Calculated properties

α-zirconium tungstate by HSE06 -> calculated smallest direct gap 5.27 eV; vs lab value: band gap = 4.0 eV
(110)-oriented ordered Sc0.5Al0.5N surface (Pmc21) by r2SCAN -> CBM depth below vacuum (semi-local functional) 1.13 eV, semi-local DFT ionization potential (IP) 4.55 eV
Cu2GeTe2S (Cc) by r2SCAN+rVV10 -> weighted surface energy of the Wulff shape 0.45 J/m^2, relative area of the most exposed facet family in the Wulff construction 26 %, flatness of the crystal's equilibrium form 1.13, elongation of the equilibrium crystal shape 1.03, Wadell sphericity of the Wulff polyhedron 0.92, 5 nm particle formation energy -0.062 eV per atom
(105)-oriented ordered Ta0.2Nb0.8C surface (Immm) by the study of adsorption in BEEF-vdW (on RPBE's structures) -> standard deviation of the hydrogen adsorption energy over the BEEF-vdW ensemble 0.15 eV, standard deviation of the nitrogen adsorption energy over the BEEF-vdW ensemble 0.19 eV, BEEF-vdW ensemble standard deviation of E_ads(H) − E_ads(N) 0.20 eV
stannite-type Ag2ZnGeS4 by DD-r2SCANH with spin-orbit coupling -> calculated electronic band gap 1.96 eV; vs lab value: band gap = 2.5 eV (tetragonal)
SrBe2P2 (strontium beryllium phosphide) (I4/mmm), (103) facet by r2SCAN -> surface energy σ 0.57 J/m^2
(100)-oriented wurtzite-derived Zn2PN3 surface by r2SCAN -> surface energy σ 1.40 J/m^2
(110)-oriented In2Se2S surface (I41md) by r2SCAN (remark: on (110), C next to In, H to In and S) -> r²SCAN barrier height ΔE‡ for dissociating adsorbed CH4 1.60 eV, r2SCAN E_act for surface dissociation of CH4 (gas-phase initial state) 1.488 eV, TS energy for CH4 bond scission calculated with the r2SCAN meta-GGA 1.49 eV
Zr-V-Tc compound ZrVTc2 (Fm-3m), (311) facet by r2SCAN -> E_vac − EF 3.70 eV
Ho2RuIr3 (P63/mmc), (10-10) surface by r2SCAN -> Ead of O using r²SCAN -2.33 eV, CO adsorption energy (r2SCAN) -3.23 eV, difference in adsorption energy (O minus CO) at the r2SCAN level 0.895 eV
FeCo3 (Pm-3m), dilute Cu solute by r2SCAN -> solution energy of Cu 0.32 eV, E_sol(Cu) at the solubility limit 0.32 eV, Cu impurity relaxation volume Ω_rel 0.5 Å^3, heat of solution at saturation minus that from the element 0.00 eV
Ca-Au-Zn compound Ca2AuZn5 (Cmcm), (132) facet by BEEF-vdW, on RPBE's structures (remark: relaxed again to a volume 9% larger than its try's) -> ΔE_OH* (BEEF-vdW) -1.67 eV, ΔE_ads of Cl* (DFT, BEEF-vdW) -2.25 eV, chlorine adsorption energy minus OH adsorption energy calculated with the BEEF-vdW functional -0.59 eV
L12 Mn3Ge by r2SCAN -> density 7.13 g/cm^3, energy relative to competing phases 21 meV atom⁻¹, total DOS at the Fermi energy 0.54 per eV per atom
CaIrIn2 (Cmcm), (001) surface by r2SCAN -> E_vac − EF 3.86 eV
Y8TiSi7O28 (Cm), non-spin-polarized by r2SCAN0 -> calculated electronic band gap 7.61 eV
Ba2Bi2O5 (barium bismuth oxide) (P21/c) by DD-r2SCANH with spin-orbit coupling -> calculated electronic band gap 3.35 eV
Mn2FeGeN (P4/mmm) by r2SCAN -> maximum local magnetic moment 3.11 Bohr magnetons, μ_0M_s 0.51 T, spin polarization ratio at the Fermi energy (absolute value) 6 %, magnetic energy difference ΔE = E_other − EFM (lowest-energy other order) -142 meV per magnetic atom
NaDySe2 (sodium dysprosium selenide) (R-3m) by HSE06 (remark: 4f levels left out) -> calculated smallest direct gap 3.65 eV
Na-Ba-Au compound Na3Ba3Au2 (P-62m) by r2SCAN -> mean atomic volume 37.4 Å³ per atom
HgGeSe (Imm2) by r2SCAN+rVV10 -> mean atomic volume 27.0 Å³ per atom
Ti15NbN16 (titanium niobium nitride) (Im-3m) by r2SCAN -> E_form -1.89 eV per atom
Zr2GaO (zirconium gallium oxide) (P63/mmc) by r2SCAN -> calculated electronic band gap 0.00 eV
stannite Ag2CdGeSe4 (I-42m) by HSE06+D3 -> net magnetic moment μ 0.00 Bohr magnetons per atom
AlTiN2 (aluminum titanium nitride) (P4/mmm), face: (0 0 1) by a learned potential, on slabs that it relaxed and DFT didn't -> weighted surface energy ⟨γ⟩ from the Wulff construction (slabs optimised with an ML potential, not with DFT) 1.82 J/m^2, area fraction of the dominant facet family in the Wulff shape (MLIP-relaxed slabs, no DFT relaxation) 61 %, equilibrium crystal shape (ECS) flatness (slabs relaxed by ML potential, not DFT) 1.01, Wulff shape elongation (MLIP-relaxed slabs, no DFT relaxation) 1, ECS sphericity from MLFF-relaxed slabs without DFT relaxation 0.85, {001} contribution to the surface area of the equilibrium crystal shape (ECS), from slabs optimized with an ML potential rather than DFT 26 %
(001)-oriented Mo8BrF47 surface (I4mm) by r2SCAN+rVV10 -> surface energy σ 0.06 J/m^2
Ba7CaGa32O56 (C2) by HSE06 -> calculated Eg^SOC 4.22 eV
ScInTe3 (scandium indium telluride) (Cmc21) by rev-vdW-DF2 -> mean atomic volume 31.7 Å³ per atom
theta-tantalum nitride (P-6m2), interstitial C atom by r2SCAN -> C–host binding energy for a single guest atom -6.03 eV, relaxation volume Ω_rel of an interstitial carbon atom 9.9 Å^3, difference in total cell magnetic moment (with minus without one interstitial C atom) 0.00 Bohr magnetons
La-Cu compound La3Cu2 (R-3) by r2SCAN -> density 6.60 g/cm^3, energy relative to competing phases 50 meV atom⁻¹, cohesive energy 4.00 eV per atom, total DOS at the Fermi energy 1.02 per eV per atom
UNbC2 (uranium niobium carbide) (R-3m) by PBEsol -> mean atomic volume 12.5 Å³ per atom
Ti4GaAlN2 (titanium gallium aluminum nitride) (P-6m2) by HSE06 -> mean atomic volume 12.8 Å³ per atom
(113)-oriented ordered AlAs0.5P0.5 surface (P-4m2) by r2SCAN+rVV10 -> surface energy σ 1.30 J/m^2